Calculated properties

[PBEsol] Ba3As6N8O6 in P-3: one-third of the trace of the high-frequency dielectric tensor = 4.381, orientationally averaged refractive index in the long-wavelength limit = 2.093, refractive index difference ne − no = -0.111
[SevenNet-l3i5 (machine-learned potential)] tetragonal ZrSiO₄ in I4̄m2, No. 119: V/N = 24.1 Å³/atom; vs experiment: ZrSiO4 (I41/amd): volume = 10.90 Å³/atom (diffraction)
[HSE06] monoclinic Be₂HgZnSe₄ in Cm, No. 8 (remark: without LO-TO splitting): highest-frequency Γ mode without LO–TO splitting = 520 cm^-1
[evGW0@r2SCAN] SrMgS2O8 in R-3: calculated bandgap = 9.75 eV
[r2SCAN+D3(BJ)-ATM] orthorhombic SrCu₃S₂O₂ in Amm2, No. 38 (remark: doubtful: the cell and its end members may not have kept one structure): alloy formation enthalpy from the Cmmm parent compounds SrCu₃O₄ and SrCu₃S₄ = 154.7 meV/atom
[TM] rhombohedral Rh₄SiP in R3̄m, No. 166: V/N = 14.1 Å³/atom
[PET-OMat-S (machine-learned potential)] rhombohedral HfSnS₂ in R3̄m, No. 166: Hill-averaged shear modulus GH = 39.28 GPa, polycrystalline Young's modulus (Hill) = 95.35 GPa, stiffness matrix element C11 = 111.5 GPa, stiffness matrix element C12 = 30.19 GPa, stiffness matrix element C13 = 15.86 GPa, stiffness matrix element C33 = 155.0 GPa
[PBEsol] orthorhombic Sc₃InY₂N₆ in Pmmm, No. 47: bulk modulus B = 190 GPa
[rVV10] tetragonal Nb₅Ru in P4/mmm, No. 123, ε = +1.6% along [100], all other strain components zero: density of states within about 0.2 eV of the Fermi energy = 0.855 states/eV per atom, strain energy = 3.515 meV/atom, applied uniaxial stress (σ > 0 for tension) = 4.217 GPa
[r²SCAN] monoclinic IrSnSe₄ in C2/m, No. 12, (100) in-plane biaxial strain of +0.8%: density of states within about 0.2 eV of the Fermi energy = 0.622 states/eV per atom
[PBEsol] tetragonal BaTiPb₂O₆ in P4mm, No. 99: directional harmonic mean hole mass ⟨1/mh*⟩⁻¹ = 1.629 m₀
[DSH] 1T-HfS2 in P-3m1, +3% uniaxial strain along [1-100]: calculated min. direct gap = 2.687 eV